Calculated properties

Within LAK, L12 Pd3Pb (remark: doubtful: it includes the strain energy of another functional's geometry) is found to have a formation energy from the elements of -0.23 eV/atom. In experiments on it, the formation enthalpy is -118.4 kJ/mol, or -0.3068 eV/atom (high-temperature direct synthesis calorimetry). Within optPBE-vdW, LaAuInGa2 [Imm2] (remark: doubtful: it includes the strain energy of another functional's geometry) is found to have a formation energy from the elements of -0.57 eV/atom. Within r2SCAN, TiTa [Pmmn] is found to have a formation energy from the elements of 0.07 eV/atom. TlAlPAs [Pmm2] was studied in PBEsol, where its formation energy from the elements equals -0.11 eV/atom.